First-principles data

When HfIrSi in #62 is calculated with DFT-PBEsol, the lowest Γ-point phonon frequency excluding acoustic modes (imaginary reported as negative) is 91.50 cm⁻¹.
When MoP in #187 (-1% biaxial strain parallel to (11-20)) is calculated with MS1, the volume per atom is 14.2 A^3/atom. Experiment gives unstrained MoP (P-6m2) a volume of 14.35 Å³/atom (diffraction).
When Cu2As2O7 in #12 (ε_[001] = +0.8%, uniaxial) is calculated with DFT (LDA) (remark: doubtful: the run may have ended in a false, metastable or unconverged electronic or spin state), the net magnetic moment μ is 0.00 Bohr magnetons per atom.
When Pt8Ge in #139 is calculated with PET-OMat-S (machine-learned potential), the volume per atom is 15.6 A^3/atom.
We ran AM05 on KCuBi2O2Se2 in P-4m2 (on the lattice of AgCuBi2O2Se2) and found that its me* is 0.21 m_e.
We ran AM05 on HgS in #136 and found that its structural energy difference relative to the R3m form is 26.59 meV per atom.
We ran SOGGA on FePt2Zn in #123 (-1.2% biaxial strain parallel to (001)) and found that its avg. in-plane stress (+ = tension) is -3.340 GPa.
When NaNbWO6 in #113 (-1% biaxial strain parallel to (001)) is calculated with DFT-r2SCAN, the volume per atom is 12.3 A^3/atom.
When Ga2ScAlO6 in #12 is calculated with WC, the volume per atom is 10.2 A^3/atom.
We ran DFT (LDA) on NaLi2LaP2 in #164 and found that its me* is 0.43 m_e.
We ran RPA@r²SCAN on FePdN2 in #122 and found that its heat of formation is 0.54 eV per atom.
When Ru2Ge in #194 is calculated with PET-OMat-S (machine-learned potential), the volume per atom is 14.2 A^3/atom.
When Ni7Sb in #225 is calculated with DFT-r2SCAN, the net magnetic moment μ is 0.41 Bohr magnetons per atom.
When Ge2SSe in #31 (+1.6% biaxial (010) strain at constant perpendicular cell length) is calculated with r²SCAN+rVV10, the hole effective mass mh* harmonically averaged over directions is 2.175 m_e.
When Fe7Ni in #47 (-2.25% biaxial (001) strain at constant perpendicular cell length) is calculated with DFT (LDA), the net magnetic moment μ is 2.09 Bohr magnetons per atom.
When Ti5NbIr6 in Immm is calculated with DFT-r2SCAN, the density of states within about 0.4 eV of the Fermi energy is 0.576 states/eV per atom, the shear modulus (VRH average) is 95.41 GPa, the E_Hill is 253.9 GPa, the νH is 0.331, the longitudinal wave speed cL in a polycrystal is 5.245 km s⁻¹ and the polycrystalline transverse sound velocity is 2.637 km s⁻¹.
When TaIrGe in #215 is calculated with DFT-PBEsol, the density of states within about 0.4 eV of the Fermi energy is 0.441 states/eV per atom, the shear modulus (VRH average) is 56.12 GPa, the E_Hill is 152.0 GPa, the highest zone-center phonon frequency of the computed cell is 231.7 cm⁻¹, the E − E(F-43m ordering) is 293.4 meV per atom and the νH is 0.354.
When Na2CaHfTe4 in #10 (+2% biaxial strain parallel to (010)) is calculated with r²SCAN+D3(BJ)-ATM, the theoretical Eg (direct) is 0.438 eV.
When SrMnSO6 in #149 is calculated with DD-RSH-CAM, the theoretical band gap is 4.84 eV.
When Zn2VSe4 in #82 (-1.2% biaxial strain parallel to (001)) is calculated with DFT-r2SCAN, the lattice strain perpendicular to the (001) planes is 1.389 %.
When TaW2S4Se2 in P3m1 is calculated with r²SCAN+D3(BJ), the a is 3.259 angstrom, the c lattice constant is 19.36 angstrom, the crystallographic density Dx is 7.784 g/cm3, the mean nearest-neighbour distance is 2.468 angstrom, the shortest bond length from S to its first coordination sphere is 2.425 angstrom and the distance from S to its farthest first-shell neighbor is 2.426 angstrom.
We ran DFT-PBEsol on NaCdInCl6 in #149 and found that its heat of formation is -1.31 eV per atom.
We ran SevenNet-l3i5 (machine-learned potential) on Au4Ag in #87 and found that its volume per atom is 18.1 A^3/atom.
When CrCu4 in #87 is calculated with SevenNet-l3i5 (machine-learned potential), the elastic stiffness coefficient c44 is 53.84 GPa, the νH is 0.375, the longitudinal wave speed cL in a polycrystal is 4.623 km s⁻¹, the polycrystalline transverse sound velocity is 2.065 km s⁻¹ and the ΘD (elastic) is 300.9 K.
When C5FeSe5 in #15 is calculated with rVV10, the lowest Γ-point phonon frequency excluding acoustic modes (imaginary reported as negative) is 18.99 cm⁻¹.
We ran non-SCC DFTB+LJ (tight binding) on C46H54Si2 in P-1 (remark: doubtful) and found that its me* is 8.45 m_e.
We ran r²SCAN-L on Hf3S4SeTe in P3m1 and found that its density of states within about 0.2 eV of the Fermi energy is 0.196 states/eV per atom.
We ran GLLB-SC on CdClI in #11 (ε_[001] = +2.4%, uniaxial) (remark: doubtful) and found that its hole effective mass mh* harmonically averaged over directions is 0.750 m_e.
We ran PET-OMat-S (machine-learned potential) on SrCo4P3 in #123 and found that its elastic stiffness coefficient c44 is 55.97 GPa, its νH is 0.244, its longitudinal wave speed cL in a polycrystal is 5.739 km s⁻¹, its polycrystalline transverse sound velocity is 3.338 km s⁻¹ and its ΘD (elastic) is 452.2 K.
We ran DFT-PBEsol on Hf2ZrNi4As4 in I-42m and found that its lowest Γ-point phonon frequency excluding acoustic modes (imaginary reported as negative) is 94.91 cm⁻¹.
We ran rev-vdW-DF2 on Te3P4 in #166 and found that its heat of formation is 0.18 eV per atom.
We ran DFT-r2SCAN on AgBC4N4 in P-43m (-1.6% biaxial strain in the (001) plane) and found that its volume per atom is 18.8 A^3/atom.